Computed values

When V₃MoRu₂B [#227] is calculated with DFT-PBE, the maximum spin magnetic moment on a single atom is 0.000 Bohr magnetons. When RuRhCo₂ [#12] is calculated with DFT-PBE, the ΔEf is 0.1 eV per atom. We ran DFT-PBEsol on Co₂NiSi₆ [#164] (biaxially strained by -1.5% in the (0001) plane, cell otherwise fixed) (remark: doubtful) and found that its energy difference ΔE with respect to the unstrained lattice is 8.171 meV atom⁻¹. We ran DFT-PBE on a sheet of W₂MoS₃Se₃ (uniaxially strained in-plane by -1.2%, normal to a shortest lattice vector) (remark: doubtful) and found that its ionization energy is 5.3 eV. When zircon-type ZrSiO₄ is calculated with DFT-r2SCAN, the atomic volume is 11 Å³/atom. When it is measured, the volume is 10.99 Å³/atom (diffraction). When NbSi₃C₄ [#156] is calculated with GFN1-xTB (tight binding), the atomic volume is 12 Å³/atom. When cubic cesium tin bromide (biaxially strained by +1% in the (110) plane, cell otherwise fixed) is calculated with DFT-PBEsol (remark: doubtful: the result may have an error that comes from the set-up or the analysis), the electron band mass is 0.09 mₑ. When InAg₃O₂ [#67] is calculated with DFT-PBEsol, the crystallographic density Dx is 7.245 g cm⁻³, the avg. NN distance rNN is 2.090 Å, the lattice parameter a is 6.138 Å, the cell length b is 7.997 Å, the c is 8.786 Å and the average Ag-site bond length (2 nearest neighbors) is 2.062 Å. We ran SevenNet-l3i5 (machine-learned potential) on ordered Mg₀.₅Cd₀.₅Te [#115] (-1.2% uniaxial strain parallel to [001]) and found that its energy difference ΔE with respect to the unstrained lattice is 0.306 meV atom⁻¹ and its uniaxial stress σ (positive in tension) is -0.225 GPa. When rutile titanium dioxide (under biaxial strain of +2.4% in the (001) plane) is calculated with DFT-r2SCAN, the calculated lowest direct bandgap is 2.261 eV. In the lab, unstrained TiO2 (rutile, P42/mnm) shows a smallest direct gap of 3.2 eV. We ran rev-vdW-DF2 on VReS₂Te₂ [#187] (biaxially strained by +1.5% in the (0001) plane, cell otherwise fixed) and found that its mean density of states in a window of roughly ±0.2 eV centred on EF is 0.781 states/eV per atom, its energy difference ΔE with respect to the unstrained lattice is 5.077 meV atom⁻¹ and its mean in-plane stress (negative in compression) is 2.269 GPa. We ran DFT-PBEsol on ordered Cd₀.₂Hg₀.₈S [#119] (remark: without LO-TO splitting) and found that its highest Γ-point phonon frequency is 273 cm⁻¹. When Mg₂ZnO₃ [#164] (-2.4% uniaxial strain parallel to [0001]) is calculated with DFT-PBE, the strain averaged over the two transverse directions is 0.515 %. We ran DFT-PBEsol on a sheet of WS2 and found that its CBM depth below vacuum is 3.8 eV. When a sheet of WAsBr (ε_biax = -1% in plane) is calculated with DFT-r2SCAN, the mean density of states in a window of roughly ±0.2 eV centred on EF is 0.192 states/eV per atom. We ran DFT-PBEsol on CaCu5-type YCu₅ [#191] (constrained to the CaCu₅ lattice) and found that its mean density of states in a window of roughly ±0.2 eV centred on EF is 0.574 states/eV per atom. When InGaAlP3 [P3m1] (+1.5% shear strain between [0001] and [11-20]) is calculated with DFT-PBE (remark: without LO-TO splitting), the highest Γ-point phonon frequency is 421 cm⁻¹. We ran SevenNet-0 (machine-learned potential) on Sn2Si4C5Ge [P3m1] (+3.6% biaxial strain in the (10-10) plane) and found that its energy difference ΔE with respect to the unstrained lattice is 28.00 meV atom⁻¹ and its mean in-plane stress (negative in compression) is 8.637 GPa. We ran DFT (LDA) on EuAg3 [Fm-3m] and found that its average Fermi velocity is 3.100 10⁵ m/s and its maximum spin magnetic moment on a single atom is 6.639 Bohr magnetons. We ran DFT (LDA) on CoNi₂Fe [#119] (remark: doubtful: it includes the strain energy of another functional's geometry) and found that its ΔEf is 0.0 eV per atom. When PdNi₃Ge₄ [#6] is calculated with MACE-MPA-0 (machine-learned potential), the K0 is 120 GPa. When a sheet of Sn2GeMgO4 (+0.8% uniaxial strain along a shortest lattice vector) is calculated with HSE06@PBE (remark: doubtful), the ionization energy is 5.3 eV. When layered perovskite cesium antimony bromide (-1% uniaxial strain parallel to [11̄00]) is calculated with DFT-PBE, the strain averaged over the two transverse directions is 0.274 %. We ran PET-OMAD-S (machine-learned potential) on ordered Sr₀.₅Ba₀.₅HfO₃ [#123] (-0.5% uniaxial strain parallel to [110]) and found that its energy difference ΔE with respect to the unstrained lattice is 0.253 meV atom⁻¹ and its uniaxial stress σ (positive in tension) is -1.168 GPa. We ran TPSS on a sheet of La₂GeBr₂ (ε_biax = +2.4% in plane) and found that its CBM depth below vacuum is 4.1 eV. We ran DFT (LDA) on ordered NaTa₀.₅Nb₀.₅O₃ [#146] and found that its atomic volume is 12 Å³/atom. When α-sodium disulfide (+2% uniaxial strain parallel to [112̄0]) is calculated with DFT-PBEsol, the electron band mass is 0.35 mₑ. We ran DFT-r2SCAN on RbLuAsI [#160] (pressure: 4 GPa) and found that its direction-averaged hole mass mh (harmonic mean) is 0.876 mₑ. We ran DFT-PBEsol on In₂AlSb₂As [#44] and found that its ΔEf is -0.1 eV per atom. When ordered Hf₀.₅Zr₀.₅SiO₄ [#21] (+1% uniaxial strain parallel to [100]) is calculated with DFT-r2SCAN, the atomic volume is 11 Å³/atom. When NbZrO₄ [#115] is calculated with DFT-PBEsol, the mean density of states in a window of roughly ±0.2 eV centred on EF is 0.633 states/eV per atom. When Rb₂Zn₃GeAs₄ [#21] is calculated with RPBE (remark: doubtful), the mean density of states in a window of roughly ±0.2 eV centred on EF is 0.102 states/eV per atom.